Within rVV10, Sn4SSeTe2 (space group Pm) is found to have a volume of 31.1 Å³/atom. ScB3N4 (space group Imm2) (at 3 GPa) was studied in LAK, where its density of states within about 0.2 eV of the Fermi level equals 0.177 states/eV per atom. Na3V6N11 (space group P4bm) (-3% uniaxial strain along [100], other dimensions held) was studied in PBE0, where its calculated band gap equals 2.47 eV. Within PET-OMAD-S+D3(BJ) (machine-learned potential), SnO2 (space group P3221) is found to have a volume of 15.0 Å³/atom. As measured, SnO2 (P42/mnm) has a volume of 11.91 Å³/atom (diffraction). Within PBE, ordered NaCl0.5Br0.5 (space group R-3m) (-1% biaxial strain in the (10-10) plane) is found to have a lattice constant c of 20.09 Å, a density of 2.703 g/cm³, a mean distance to the nearest neighbour of 2.884 Å, a shortest distance from Br to its first shell of neighbours of 2.961 Å, a longest distance from Br to its first shell of neighbours of 2.975 Å and a strain normal to the (10-10) plane of 0.755 %. LuYAl2O6 (space group P4/mmm) (at 3 GPa) was studied in LAK, where its electron effective mass equals 0.48 m_e. Within PBEsol, K2SeBr6 (space group Fm-3m) (+1.5% biaxial strain in the (001) plane) (remark: doubtful) is found to have a hole mass (harmonic mean over directions) of 0.956 m_e. LaAl2 (space group Cmmm) was studied in PBEsol, where its density equals 4.713 g/cm³, its mean distance to the nearest neighbour equals 2.941 Å, its lattice constant a equals 4.465 Å, its lattice constant b equals 14.24 Å, its lattice constant c equals 4.275 Å and its mean distance from the Al site to its 12 nearest neighbours equals 3.150 Å. Experiment gives LaAl2 (Fd-3m) a density of 4.74 g/cm³ (X-ray density). SnGeO4 (space group I41md) (+3% biaxial strain in the (001) plane) was studied in PBE, where its calculated band gap equals 0.72 eV. FeCoNi (space group P3m1) (+3% uniaxial strain along [0001]) was studied in PBE, where its magnetic moment equals 1.59 μB/atom. As measured, unstrained Fe0.3333Co0.3333Ni0.3333 (alloy, Fm-3m) has a saturation moment per atom of 1.7 μB (5 K, SQUID magnetometry). Within HSE06@PBE, gamma-Ge3N4 (space group Fd-3m) is found to have a calculated band gap of 3.35 eV. Sn2PbSi5 (space group Cmm2) was studied in PET-OMat-S (machine-learned potential), where its volume equals 26.2 Å³/atom. Within LDA, GaAlAsSb (space group P3m1) (-1% biaxial strain in the (0001) plane) is found to have a strain normal to the (0001) plane of 0.443 %. Within PBEsol, Ba2Hf2As3Br3 (space group P-6m2) (on the lattice of Ba2Hf2P3Br3) is found to have a density of states within about 0.2 eV of the Fermi level of 0.326 states/eV per atom. VNbO5 (space group Pm) (+1.6% biaxial strain in the (001) plane) was studied in PBEsol, where its hole mass (harmonic mean over directions) equals 2.079 m_e, its energy relative to the unstrained cell equals 4.669 meV/atom and its mean in-plane stress, positive in tension equals 4.043 GPa. Hf3ZrC2N2 (space group I4/mmm) (-2.25% biaxial strain in the (001) plane) was studied in PBEsol, where its volume equals 11.5 Å³/atom.